At the r2SCAN meta-GGA level, BaCo2Ge2 in I4/mmm, No. 139 shows a largest atomic moment of 1.30 μB, a magnetisation of 0.00 T, a size of the spin polarisation at Fermi level of 0.00 % and a lead of parallel spins over the best other order of -26 meV per magnetic atom.
According to r2SCAN meta-GGA, Ba3Ni3As4 in C2/m has a density of 6.03 g/cm³, an energy above competing phases of 83 meV/atom, a cohesive energy of 3.98 eV/atom and a states at Fermi level of 0.54 per eV per atom.
At the r2SCAN+U+rVV10 level, CuHgO2 in C2/m, No. 12 shows a net magnetic moment of 0.00 μB per atom.
At the BEEF-vdW against the same mixture relaxed again level, Mo4As3 in C2/m (compare: mixture) shows an energy in BEEF-vdW above the mixture of its competing phases of 144 meV per atom.
At the r2SCAN meta-GGA level, AuGeNbO5 in Pca21 shows a volume of 11.4 Å³ per atom.
At the r2SCAN meta-GGA level, SrCdAlF7 in P2_1/c, No. 14 shows a volume of 12.3 Å³ per atom.
At the r2SCAN meta-GGA level, LaNiO2 in P4/mmm, No. 123 shows a bulk modulus of 160 GPa.
According to r2SCAN meta-GGA, Fe4Ru7PdSn4 in P-43m, No. 215 has a formation energy of -0.14 eV per atom.
At the r2SCAN+rVV10 level, SrCaAu2As2(10-13) surface in P-3m1, No. 164 shows a surface energy of 0.95 J/m².
Experimentally, NbN (P-6m2) has a volume of 10.44 Å³/atom (diffraction). According to r2SCAN meta-GGA, WC-type niobium mononitride in P-6m2, No. 187 has a volume of 10.9 Å³ per atom.
According to r2SCAN meta-GGA, Fe2IrBe in P4/nmm has a net magnetic moment of 1.42 μB per atom.
At the r2SCAN meta-GGA level, DyMo2Fe10(101) surface in Immm, No. 71 shows a surface energy of 2.32 J/m².
At the r2SCAN+U level, SrCu3O4 in Cmmm, No. 65 shows a formation energy of -1.38 eV per atom.
According to r2SCAN meta-GGA, InTaN in Cmc21 has a formation energy of -0.86 eV per atom.
At the r2SCAN meta-GGA level, Hf5GaAs3 in P6_3/mcm, No. 193 shows a bulk modulus of 140 GPa.
At the r2SCAN+U level, MnAlBO5 in P4/nmm shows a largest atomic moment of 2.20 μB, a magnetisation of 0.00 T and a lead of parallel spins over the best other order of -8 meV per magnetic atom.
At the r2SCAN meta-GGA level, CuScAlO4 in P2/c shows a largest atomic moment of 0.67 μB, a magnetisation of 0.00 T and a lead of parallel spins over the best other order of -3.1 meV per magnetic atom.
According to HSE06 hybrid DFT, GeSeS in P-4, No. 81 has a calculated band gap of 2.85 eV.
At the r2SCAN meta-GGA level, Tl2InTaS5 in P-1, No. 2 shows a calculated band gap of 0.84 eV.
At the r2SCAN+rVV10 level, Pd2SeS in P2/m, No. 10 shows a formation energy of -0.42 eV per atom.
At the r2SCAN meta-GGA level, ZnGeF4 in P2_1, No. 4 shows a net magnetic moment of 0.00 μB per atom.
At the r2SCAN+U level, Li36Ni9Ge2O31 in C2, No. 5 (remark: the magnetic order is undecided) shows a largest atomic moment of 1.69 μB, a magnetisation of 0.30 T and a lead of parallel spins over the best other order of 0.0 meV per magnetic atom.
At the r2SCAN+rVV10 level, PbAu2O5 in P1, No. 1 shows a formation energy of -0.50 eV per atom.
At the the RPA on the volume (on r2SCAN's orbitals) level, B28C3 in P1 shows a volume by the RPA of 7.22 Å³ per atom.